DFT results

| Compound | Space group | System | Method | Remark | Result | experiment |
|---|---|---|---|---|---|---|
| TaWN2 | Pmm2 | +1% biaxial strain in the (010) plane | MACE-MPA-0 (machine-learned potential) | - | average volume per atom 10.4 A^3/atom | - |
| GeSi4C5 | R3m | - | LDA | - | average volume per atom 10.3 A^3/atom | - |
| Sr2ZrSnO6 | I4/m | - | PBEsol | - | average volume per atom 13.5 A^3/atom | - |
| MgZnO2 | Cm | - | rigid-ion Morse (force field) | - | average volume per atom 9.3 A^3/atom | - |
| Cs2AgBiCl6 | P4/mmm | at 6 GPa | PBE | - | lattice constant a 5.206 Å; length of lattice vector c 10.41 Å; mass per unit volume 4.681 g/cm^3; average distance from each atom to its closest neighbor 2.767 Å; ⟨dNN⟩ (Bi site, 6-fold coordination) 2.605 Å | - |
| WSiC2 | P63mc | - | PBE | - | lowest zone-centre optic mode frequency (negative when imaginary) 59.92 cm⁻¹ | - |
| VGeSi | F222 | - | PET-OMat-S (machine-learned potential) | without LO-TO splitting | highest-frequency Γ mode without LO–TO splitting 396 cm⁻¹ | - |
| Ga2SbCl | P-6m2 | at 2 GPa | rev-vdW-DF2 | - | DOS within ~0.2 eV of EF 0.292 states/eV per atom | - |
| BaGaGeH | P3m1 | +4.5% biaxial strain in the (11-20) plane, other dimensions held | PET-OMat-S (machine-learned potential) | without LO-TO splitting | highest-frequency Γ mode without LO–TO splitting 1063 cm⁻¹ | - |
| CdTiO2S | P4/mmm | - | RPBE | - | average volume per atom 15.3 A^3/atom | - |
| CaCdPb | P-62m | on the lattice of CaCdSn | LDA | - | average distance from each atom to its closest neighbor 2.980 Å; ⟨dNN⟩ (Pb site, 9-fold coordination) 3.063 Å | - |
| Pb3HfTi2O9 | Cm | - | PBE | - | direction-averaged hole mass mh (harmonic mean) 0.506 m0 | - |
| LiZn3B | P6/mmm | at 6 GPa | PBE | - | volume change -7.363 % | - |
| Ba2ZrTiO6 | P4/mmm | +3% uniaxial strain along [001] | r2SCAN+rVV10 | doubtful | direction-averaged hole mass mh (harmonic mean) 1.296 m0 | - |
| BaCaSn2O6 | P4/mmm | - | r²SCAN | - | calculated minimum vertical band gap 2.812 eV | - |
| KScZr2O6 | Pmm2 | - | SevenNet-0 (machine-learned potential) | - | heat of formation -3.02 eV/atom | - |
| ZrMoTi2O8 | C222 | - | PBE | - | average volume per atom 12.8 A^3/atom | - |
| Ba2YTaF12 | C222 | - | PBEsol | doubtful | average electron effective mass 6.67 m0 | - |
| CdTeMoO6 | P-421m | +1% biaxial strain in the (001) plane | PBE+D3(BJ) | - | strain perpendicular to the (001) plane -0.733 % | - |
| Pb2TeS | P4/mmm | +1.8% shear strain between [110] and [001] | PBE | without LO-TO splitting | highest-frequency Γ mode without LO–TO splitting 86 cm⁻¹ | - |
| SbInS2 | P-6m2 | - | PBEsol | - | mass per unit volume 4.935 g/cm^3; average distance from each atom to its closest neighbor 2.689 Å; lattice constant a 3.640 Å; length of lattice vector c 8.819 Å; ⟨dNN⟩ (Sb site, 6-fold coordination) 2.723 Å | - |
| Pb3HfZrTiO9 | P3m1 | +2% biaxial strain in the (0001) plane, other dimensions held | PBEsol | doubtful | average electron effective mass 0.58 m0 | - |
| Ba2MnMoO6 | Fm-3m | at 4 GPa | SevenNet-0 (machine-learned potential) | - | average volume per atom 13.9 A^3/atom | Ba2MnMoO6 (Fm-3m) at ambient pressure: volume 13.62 Å³/atom (diffraction) |
| InGa3N4 | Pmn21 | - | SevenNet-l3i5 (machine-learned potential) | - | average volume per atom 12.7 A^3/atom | - |
| SnSiC2 | P-4m2 | - | r²SCAN | - | calculated bandgap 1.42 eV | - |
| NbWO4 | Cmmm | -2.4% biaxial strain in the (100) plane | PET-MAD-S 1.6 (machine-learned potential) | - | strain energy 26.57 meV atom⁻¹; average in-plane normal stress (+ tensile, − compressive) -16.98 GPa | - |
| Ti2GeSi3 | C222 | +3.6% shear strain between [010] and [001] | PBEsol | - | DOS within ~0.4 eV of EF 0.362 states/eV per atom; strain energy 4.659 meV atom⁻¹; stress in shear 2.854 GPa | - |
| TiWSi4 | F222 | - | PBEsol | - | average volume per atom 13.6 A^3/atom | - |
| HfTiSi4 | Amm2 | -3.6% biaxial strain in the (010) plane | PBE | - | lattice constant a 3.486 Å; b 3.714 Å; length of lattice vector c 13.62 Å; mass per unit volume 6.378 g/cm^3; average distance from each atom to its closest neighbor 2.515 Å; min. Hf–1NN distance 2.643 Å | - |
| Ga3Al3As5Sb | Cm | +2% biaxial strain in the (001) plane | PBE | doubtful: the gap is so narrow that the bands may be inverted | direction-averaged hole mass mh (harmonic mean) 0.086 m0 | - |
| ideal beta-cristobalite GeO2 | - | - | LDA | - | average volume per atom 20.5 A^3/atom | GeO2 (P42/mnm): volume 9.26 Å³/atom (diffraction) |
| SiO2 | Fd-3m | +2.4% uniaxial strain along [111], other dimensions held | PET-OMAD-S+D3(BJ) (machine-learned potential) | - | strain energy 7.536 meV atom⁻¹; stress along the uniaxial loading direction (positive for tension) 5.844 GPa | - |